Computed values

According to HSE06, RbK3Na2Li2Te4 in Fmm2 has a calculated VBM–CBM gap of 2.98 eV.
At the PBEsol+DMFT level, Mn3Fe4(100) in #12 (8.0 Å film) shows a calculated VBM–CBM gap of 0.00 eV.
At the GGA-PBEsol level, Ru2CoCuAl4(110) in #99 (10.5 Å film) shows a calculated VBM–CBM gap of 0.00 eV.
At the PBEsol+D3(BJ) level, NaCd4P3(11-20) in #166 (6.5 Å film) (remark: doubtful: the gap is so narrow that the bands may be crossed or inverted) shows a calculated VBM–CBM gap of 0.05 eV. When NaCd4P3 (R-3m) is measured, the band gap is 1.0 eV (nanostructure, diffuse reflectance).
According to GLLB-SC, BeZn3S4 in Fmm2 has a calculated VBM–CBM gap of 4.43 eV.
At the r²SCAN+D3(BJ) level, Au4SiO4 in P42/n shows a calculated VBM–CBM gap of 0.97 eV.
At the GGA-PBEsol level, Ga5NP3As(11-20) in #160 (3.8 Å film) shows a calculated VBM–CBM gap of 2.08 eV.
According to HSE06, NaSrBi(10-10) in #189 (21.6 Å film) has a calculated VBM–CBM gap of 0.65 eV.
At the HSE06 level, Nb2Mo4IrRh in #6 shows a calculated VBM–CBM gap of 0.00 eV.
At the HSE06 level, HfTaNb in P3m1 shows a calculated VBM–CBM gap of 0.00 eV.
At the HSE06 level, a (110) thin film of Ta4WRu (about 9 Å thick) shows a calculated VBM–CBM gap of 0.00 eV.
At the HSE06 level, AlB2-type VB2(10-11) (3.9 Å film) shows a calculated VBM–CBM gap of 0.00 eV. As measured, bulk VB2 (P6/mmm) has a band gap of 0 eV (a metal, no gap).
According to mBEEF, the (010) surface of Sr2GeNAs in P21/m (3.9 Å film) has a calculated VBM–CBM gap of 1.00 eV.
At the HSE06 level, RbNbCl6(11-20) in #148 (14.1 Å film) shows a calculated VBM–CBM gap of 3.38 eV.
According to HSE06, Ca5RhPd4(101) in #123 (10.3 Å film) has a calculated VBM–CBM gap of 0.00 eV.
According to r²SCAN, Sc5Rh6Ga in #71 has a calculated VBM–CBM gap of 0.00 eV.